Task: estimate the DFT (PBE) result for ScSi<sub>2</sub>VO<sub>8</sub> (I-4m2, #119).
Answer: volume 10 Å³/atom

When CoFe (Pm-3m) is measured, the volume is 11.66 Å³/atom (diffraction).
Q: What does EAM (force field) give for CoFe (Amm2, #38)?
A: The volume is 11 Å³/atom.

Q: What does DFT (PBE) give for GaSc<sub>2</sub>AlB<sub>2</sub>N<sub>6</sub> (Cm, #8) (uniaxial strain ∥ [100]: -1%)?
A: The volume is 10 Å³/atom.

Q: What does DFT (PBEsol) give for InGa3Sb3As (P3m1)?
A: The volume is 29 Å³/atom.